DFT results

Formula  Space group  Case  measured  Theory  Remark  Result
In₅AlP₄As₂  P3m1, #156  neutral native indium interstitial, 36-atom host supercell, chemical potentials taken from the elemental phases  -  PBEsol  doubtful  formation energy 2.30 eV
(110)-oriented ScPdZnAl surface  F4̄3m, #216  6.8 Å thick  -  PBE  -  theoretical band gap 0.00 eV
Au2WS4  P-42m  sheet, 3 layers  -  LDA  -  ionization energy 5.29 eV
WMoS₂Te₂  Cm, #8  -  -  PET-OMAD-S+D3(BJ) (machine-learned potential)  without LO-TO splitting  highest zone-center phonon 403 cm⁻¹
Ge2BiSb3Se8  Cm  -  -  PET-OMat-S (machine-learned potential)  -  formation energy -0.20 eV per atom
galena (PbS)  Fm-3m  (001) surface, 8.9 Å film  -  r²SCAN  -  surface energy 0.30 J/m²
orthorhombic PbO  -  2D form, number of layers: 2  -  MACE-MPA-0+D3(BJ) (machine-learned potential)  -  cleavage energy 0.47 J/m²
Ge₂BiSb₃Te₈  Pm, #6  2D form, number of layers: 2  -  rev-vdW-DF2  doubtful  work function 5.35 eV
Na4SeSO8  F222  Cl substituting for O (4-fold site), 1 in 16  -  LDA  doubtful: it includes the strain energy of another functional's geometry  substitution energy 1.19 eV
CoCuSi₂  Pmc2₁, #26  -  -  MACE-MPA-0 (machine-learned potential)  doubtful: it relaxed to a cell whose proportions differ from the given one's by over 8%  volume 12.3 Å³ per atom
NiFe  -  slab cut parallel to the (101) plane, thickness ≈ 8 Å, Mn substituted for the outermost Fe  -  PBE  -  theoretical band gap 0.00 eV
TiMo  Cmmm  -  -  PBE  -  formation energy -0.07 eV per atom
Cd₈S₇Se  Cmmm, #65  arsenic replacing sulfur (site 2 of 3), substitution level 1/14  -  r²SCAN  -  lattice constant a 7.776 Å; lattice constant b 22.07 Å; lattice constant c 3.885 Å; mean distance from the doped site to its 6 nearest neighbours 2.767 Å; change in volume per atom 0.720 %
TiTaSi4  F222  -  -  revPBE  -  density of states within about 0.4 eV of the Fermi level 0.274 states/eV per atom
InGaSSe  P3m1, #156  2D form, number of layers: 4  -  PBE+D3(BJ)  doubtful  electron affinity 4.17 eV
(112̄0)-oriented AuCu₃OS surface  R3m, #160  13.1 Å thick  -  optB88-vdW  -  electron affinity 4.48 eV
Mg₃WO₆  P2₁/c, #14  -  -  SCAN  doubtful: it includes the strain energy of another functional's geometry  formation energy -2.77 eV per atom
monoclinic InSe  -  2D form, number of layers: 3  -  LDA  -  ionization energy 5.53 eV
chalcopyrite CdGeAs2  I-42d  -  -  r²SCAN  -  volume 25.3 Å³ per atom
(110)-oriented B2 AlRu surface  Pm3̄m, #221  8.4 Å thick  bulk AlRu (Pm-3m): band gap = 0 eV (metallic, no gap)  BLYP  -  theoretical band gap 0.00 eV
NbSiC₂  R3m, #160  neutral silicon vacancy defect, 28-atom host supercell, chemical potentials taken from the elemental phases  -  SevenNet-l3i5 (machine-learned potential)  -  formation energy 4.16 eV
(0001)-oriented ilmenite ZnSnO₃ surface  -  9.5 Å thick  -  PBE  -  surface energy 0.33 J/m²
(001)-oriented MnP-type PtSi surface  -  6.0 Å thick  -  PBE  -  mean distance to the nearest neighbour 2.426 Å; distance between the film's outermost nuclei 4.906 Å; shortest distance between two atoms 2.404 Å
Sr2ScNbO6  P4/mmm  -  -  MACE-MPA-0 (machine-learned potential)  -  volume 13.8 Å³ per atom
(110)-oriented B2 ZrRu surface  -  4.6 Å thick  -  PBEsol  -  mean distance to the nearest neighbour 2.626 Å; distance between the film's outermost nuclei 2.279 Å; shortest distance between two atoms 2.626 Å
Hf₂P₃I₃  Pm, #6  -  -  PBE+D3(BJ)  -  mean spacing of the layers 9.019 Å
AlGaS₂Te  Imm2, #44  bismuth replacing tellurium (next to 2 Ga), substitution level 1/6  -  r²SCAN  -  substitution energy 1.23 eV
(100)-oriented Co₃Pd surface  Imm2, #44  6.4 Å thick  -  MEAM (force field)  -  surface energy 2.16 J/m²
Pt₂CoNi₅  Immm, #71  -  -  PBEsol  doubtful  magnetic moment 0.72 μB per atom
SiC₃  P4̄m2, #115  -  -  PBEsol  -  density 3.349 g/cm³; mean distance to the nearest neighbour 1.686 Å; mean distance from Si to its 4 nearest neighbours 1.829 Å; mean distance from C to its 4 nearest neighbours 1.702 Å
Li2TaNbO6  R-3  (11-20) surface, 7.7 Å film  -  PBEsol  -  ionization energy 6.94 eV
SnPtTe₄  P2/m, #10  antimony replacing tin, substitution level 1/4  -  optB88-vdW  doubtful: it includes the strain energy of another functional's geometry  substitution energy 0.38 eV